{"compound": "HfGeO4", "space_group": "Cmmm", "method": "PBEsol", "theoretical minimum vertical band gap [eV]": 1.584}
{"compound": "cesium manganese iodide", "space_group": "#194", "system": "-3.6% biaxial strain in the (0001) plane", "method": "PBE", "theoretical minimum vertical band gap [eV]": 1.790}
{"compound": "Mo4S5Se3", "space_group": "#156", "system": "+2.4% biaxial strain in the (0001) plane", "method": "HSE06@PBE", "theoretical minimum vertical band gap [eV]": 1.603}
{"compound": "GaAl3O6", "space_group": "R-3", "system": "+2% biaxial strain in the (0001) plane, other dimensions held", "expt.": "GaAl3O6 (alloy, R-3c): band gap = 7.88 eV (film, XPS energy-loss onset)", "method": "GLLB-SC", "theoretical minimum vertical band gap [eV]": 7.215}